First-principles data

## In2Ga2As3Sb (space group Cm), (010) surface, 8.5 Å film
PBEsol results
ionization potential (IP): 4.84 eV

## MgAl<sub>2</sub> (space group #141), Zn replacing Al (Zn<sub>Al</sub>), +1.5% biaxial strain in the (001) plane, 1/16 doping
PBEsol results
cell length a: 5.476 angstrom
unit-cell edge length c: 7.467 angstrom
⟨d⟩ from the doped site to its 6 NNs: 2.667 angstrom
ΔV/V (per-atom volumes): -0.494 %

## fluorite-type cobalt disilicide (space group #225), (111)-oriented surface, 12.3 Å slab
PET-MAD-S 1.6 (machine-learned potential) results
surface energy: 1.50 J m-2

## NaCl-type tin arsenide
SevenNet-0 (machine-learned potential) results
atomic volume: 24.7 Å³/atom

## WReO<sub>6</sub> (space group #123)
PBE results
cell length a: 3.814 angstrom
unit-cell edge length c: 7.630 angstrom

## zinc telluride (ZnTe) (space group #216), (110)-oriented surface, 4.4 Å slab
PBE results
ionization potential (IP): 5.40 eV
observed: ionisation energy 5.76 eV ((110) face)

## epsilon-Bi2O3 (space group Pccn), (001) surface, 5.6 Å film
GLLB-SC results
calculated direct gap E<sub>g</sub>,dir: 3.221 eV
observed: bulk Bi2O3 (β, tetragonal, P-421c): band gap 2.58 eV

## Mg<sub>3</sub>CdH<sub>8</sub> (space group #65)
PBEsol results
atomic volume: 10.4 Å³/atom

## thallium gallium telluride (TlGaTe<sub>2</sub>) (space group #140)
PBE0 results
calculated E<sub>gap</sub>: 1.68 eV
observed: band gap 0.84 eV (thermal gap from electrical transport)

## In<sub>2</sub>Si<sub>25</sub>C<sub>27</sub> (space group #44), middle one of the dopant pairs
HSE06 results
calculated largest eigenvalue gap in the neighborhood of the Fermi level: 1.728 eV
calculated energy separation between the highest filled and lowest empty states: 0.000 eV
highest spin magnetic moment among all atomic sites: 0.117 μB

## In<sub>2</sub>AlPSb<sub>2</sub> (space group #44), (010)-oriented surface, 4.4 Å slab
HSE06 results
calculated direct gap E<sub>g</sub>,dir: 1.294 eV

## HfTaPtSe<sub>6</sub>, S replacing Se (S<sub>Se</sub>) (next to 1 Hf and 2 Ta) in a sheet, 1 of 18 replaced
PET-MAD-S 1.6 (machine-learned potential) results
substitutional energy: -0.40 eV

## Hf<sub>2</sub>Se<sub>3</sub>S (space group #164)
PBE+D3(BJ) results
elastic constant C<sub>44</sub>: 13.32 GPa
Poisson's ratio from the Hill-averaged bulk and shear moduli: 0.207
m<sub>h</sub>* (harmonic average over directions): 0.432 m₀

## RuCoSi<sub>2</sub> (space group #4)
MACE-MPA-0 (machine-learned potential) results
bulk elastic modulus: 218 GPa

## hexagonal diamond Si (space group P63/mmc), (10-10) surface, 6.7 Å film, hydrogen-capped
PBE0@PBE results
remark: doubtful: differences from other cells or methods may come from unequal k-meshes, smearings or other settings
calculated E<sub>gap</sub>: 2.45 eV
observed: bulk Si (4-layer polytype, P63/mmc): band gap 1.2 eV (optical transmission)

## LiAgF<sub>2</sub> (space group #31)
HSEsol results
calculated E<sub>gap</sub>: 2.94 eV

## MoRu<sub>2</sub>Al (space group #225), Ga replacing Al (Ga<sub>Al</sub>), 1 of 8 replaced
MACE-MPA-0 (machine-learned potential) results
substitutional energy: 0.78 eV

## Al<sub>4</sub>AsP<sub>3</sub> (space group #215)
PBE results
m<sub>h</sub>* (harmonic average over directions): 0.320 m₀

## CdHgZn6S8 (space group P3m1)
PBEsol results
cell length a: 3.857 angstrom
unit-cell edge length c: 25.59 angstrom

## HfTi<sub>2</sub>VO<sub>8</sub> (space group #10), neutral O self-interstitial (O<sub>i</sub>), 24-atom supercell
PBEsol results
total spin magnetic moment of the cell: 1.999 μB
highest spin magnetic moment among all atomic sites: 0.943 μB

## wurtzite AlP (space group P63mc), (10-10) surface, 10.0 Å film
PBE+D3(BJ) results
remark: doubtful: it includes the strain energy of another functional's geometry
surface energy: 1.08 J m-2

## W<sub>2</sub>S<sub>3</sub>Se (space group #156), I replacing Se (I<sub>Se</sub>) (site 1 of 2), 1 of 6 replaced
r²SCAN+D3(BJ) results
cell length a: 3.204 angstrom
unit-cell edge length c: 25.35 angstrom
⟨d⟩ from the doped site to its 3 NNs: 2.805 angstrom
ΔV/V (per-atom volumes): 1.130 %

## TaMoN2 (space group P-6), W substituting for Mo (site 2 of 3), 1 in 9
r²SCAN results
mean density of states in a window of roughly ±0.4 eV centred on E<sub>F</sub>: 0.495 states/eV per atom

## titanium aluminide (TiAl) (space group #187), (11-20)-oriented surface, 5.8 Å slab
MEAM (force field) results
surface energy: 1.80 J m-2

## indium(III) antimonide (InSb), (110)-oriented slab, film thickness ~9 Å
HSE06@PBE results
electron affinity χ: 3.67 eV

## AlInGa4As6 (space group Cm), (010) surface, 6.1 Å film
LDA results
remark: doubtful: it includes the strain energy of another functional's geometry
surface energy: 0.82 J m-2

## InAl2P3 (space group I-4m2), (100) surface, 4.0 Å film
PET-OMat-S+D3(BJ) (machine-learned potential) results
surface energy: 0.86 J m-2

## TaSeTe (space group #187), Bi replacing Ta (Bi<sub>Ta</sub>) (next to 6 Te), 1 of 8 replaced
LDA results
mean density of states in a window of roughly ±0.4 eV centred on E<sub>F</sub>: 0.662 states/eV per atom

## RuPd<sub>2</sub>NiGe<sub>2</sub> (space group #115), (001)-oriented surface, 6.4 Å slab
r²SCAN results
remark: doubtful: it includes the strain energy of another functional's geometry
surface energy: 1.31 J m-2

## 2H-vanadium ditelluride, 2D sheet, 4 monolayers
r²SCAN results
remark: doubtful: it includes the strain energy of another functional's geometry
cleaving energy: 0.01 J m-2

## LaMn<sub>2</sub>Ir<sub>2</sub>As<sub>12</sub> (space group #12)
PBEsol results
ΔH<sub>f</sub>: -0.44 eV atom⁻¹

## GaNbC2 (space group P63mc), neutral Ga vacancy, 32-atom cell
PBE+rVV10L results
total spin magnetic moment of the cell: 1.05 μB
highest spin magnetic moment among all atomic sites: 0.122 μB